{"compound": "vanadium(II) oxide", "space_group": "P6₃/mmc", "experiment": "VO (Fm-3m): volume 8.74 Å³/atom (diffraction)", "method": "DFT-r2SCAN", "cell volume per atom [Å^3/atom]": 10}
{"compound": "BaAgPb", "space_group": "P-6m2", "method": "DFT-r2SCAN", "cell volume per atom [Å^3/atom]": 32}
{"compound": "LiNbNi₂Sb₂", "space_group": "I-42d", "method": "DFT-r2SCAN", "cell volume per atom [Å^3/atom]": 17}
{"compound": "Zr₃B₂", "space_group": "P6₃/mmc", "method": "DFT-r2SCAN", "cell volume per atom [Å^3/atom]": 16}